Simulation summary

NO4Rb2Tl (Imm2) by DFT-LDA -> average electron effective mass 0.88 m_e
YHfTiIr2 intermetallic (F222) by HISS -> DOS within ~0.4 eV of EF 0.641 states/eV per atom, highest phonon frequency at q = 0 for the cell used in the calculation 293.9 cm-1
Cd4LaY intermetallic (F-43m) by DFT (PBEsol) -> compression modulus 64 GPa
CGe2 (I-4m2) by r2SCAN+rVV10 -> DOS within ~0.2 eV of EF 0.029 states/eV per atom
W3MoRu2 (P4/mmm) by SCAN -> formation energy 0.24 eV/atom
cadmium copper indium selenide (Cd2CuInSe4) (Cm) by r2SCAN+rVV10 -> calculated Eg 0.00 eV [lab value: Cd2CuInSe4 (alloy, F-43m): band gap 1.05 eV]
magnesium cadmium oxide (MgCd4O5) (I-4), under uniaxial strain of -1.5% in the [001] direction by HSE06 hybrid DFT (remark: without LO-TO splitting) -> top zone-centre optical mode 509 cm-1
rubidium magnesium indium bromide (RbMgInBr6) (P312) by r2SCAN meta-GGA (remark: doubtful) -> reciprocal of the direction-averaged inverse hole effective mass 1.688 m_e